DFT results

[CHGNet 0.3.0 (machine-learned potential)] C11b MoGe2, biaxially strained by +1% in the (001) plane: strain energy = 1.525 meV/atom, mean in-plane normal stress in the tension-positive convention = 1.433 GPa
[PBE] rock-salt HfN [Fm-3m], pressure: 10 GPa: elastic tensor component C44 = 126.0 GPa, Poisson's ratio (Hill) = 0.264, aggregate compressional wave velocity VP = 6.218 km s⁻¹, vt (polycrystal) = 3.519 km s⁻¹, θD from elastic constants = 519.8 K; vs experimental value: HfN (B1, Fm-3m) at ambient pressure: Debye temperature 421 K (calorimetric, computed per mole of metal atoms only, low-temperature specific heat); HfN (Fm-3m) at ambient pressure: C44 150 GPa (295 K, neutron scattering); HfN (cubic, Fm-3m) at ambient pressure: Poisson's ratio 0.25
[r²SCAN] MoSi3C4 [P3m1]: E_f = -0.03 eV per atom
[HSE06@PBE] HfSiC2 [R3m], biaxially strained by +0.75% in the (0001) plane: calculated lowest direct bandgap = 2.169 eV
[PBE+rVV10L] Ag7Li [Fm-3m], strained +3% in shear between [001] and [110] (remark: doubtful: the k-mesh, or the interpolation on it, may be too coarse): electronic density of states near the Fermi level (within about 0.2 eV) = 0.292 states/eV per atom
[PBE] In3Y2N5 [Immm]: E_f = -0.68 eV per atom
[PBE] Ru3NbO8 [Cmmm], -1.5% [100] uniaxial strain: volume per atom = 11.0 A^3/atom
[LDA] Hg2CdZnS2Te2 [P3m1], biaxially strained by -2% in the (0001) plane: out-of-plane strain normal to (0001) = 1.565 %